Benchmark for C6H10Cu2N20 (P21/c)

### Volume
| source | value | notes |
|---|---|---|
| r²SCAN+rVV10 | 10.3 Å³/atom | calculated |
| lab | 10.66 Å³/atom | 298 K, diffraction |